Computed values

Al5PtCo4 [#123] was studied in MACE-MPA-0 (machine-learned potential) (remark: without LO-TO splitting), where its highest zone-center phonon frequency equals 362 cm-1.
Within HSE, Mg2SnSiN4 [I-42m] is found to have a calculated band gap of 2.67 eV.
Within HSE, Fe5Ni [P4/mmm] (remark: not the ground state) is found to have a net magnetic moment of 2.63 μB/atom.
Sr6AlFeO2 [Fm-3m] (-1.5% uniaxial strain along [111], other dimensions held) was studied in LDA, where its net magnetic moment equals 0.22 μB/atom.
ordered Sc0.5Ga0.5N [#156] was studied in HSE, where its calculated band gap equals 3.44 eV.
Within mBEEF, TlMgLiF4 [#107] is found to have a formation energy of -2.95 eV/atom.
Within PET-OMAD-S (machine-learned potential), Cs2Cd2SnTe4 [C2/m] is found to have a formation energy of -0.65 eV/atom.
MnAl12 [Im-3] was studied in r²SCAN, where its volume equals 15.7 Å³/atom.
Ta3B4 [#71] was studied in SOGGA, where its volume equals 10.2 Å³/atom. Experiment gives it a volume of 10.30 Å³/atom (diffraction).
zinc tin antimonide [#8] was studied in GGA-PBEsol (remark: doubtful: it relaxed to a cell whose proportions differ from the given one's by over 8%), where its calculated band gap equals 0.00 eV. As measured, ZnSnSb2 (chalcopyrite, I-42d) has a band gap of 0.4 eV.
Within PET-OMAD-S (machine-learned potential), chalcopyrite MgSiN2 [I-42d] (+1% biaxial strain in the (001) plane) is found to have an energy relative to the unstrained cell of 1.097 meV/atom and a mean in-plane stress, positive in tension of 1.579 GPa.
Na2SiSeO6 [#146] (biaxially strained by +2.25% in the (11-20) plane, cell otherwise fixed) was studied in r²SCAN, where its static dielectric constant equals 8.1.
NaLaIn2Cl6 [R3] was studied in r²SCAN, where its density equals 3.159 g/cm³, its mean distance to the nearest neighbour equals 2.844 Å, its lattice constant a equals 7.681 Å, its lattice constant c equals 18.65 Å and its mean distance from the La site to its 6 nearest neighbours equals 2.791 Å.
A15 AuTa3 (biaxial ε∥ = +1%, (001) plane) was studied in GGA-PBEsol, where its density of states within about 0.2 eV of the Fermi level equals 1.476 states/eV per atom, its energy relative to the unstrained cell equals 4.739 meV/atom and its mean in-plane stress, positive in tension equals 4.417 GPa.
Within LDA, tantalum monophosphide [#109] (biaxial ε∥ = -0.8%, (001) plane) is found to have a volume of 15.2 Å³/atom.
CdCN2 [I-42d] (+0.75% biaxial strain in the (100) plane) was studied in r²SCAN (remark: without LO-TO splitting), where its highest zone-center phonon frequency equals 2073 cm-1.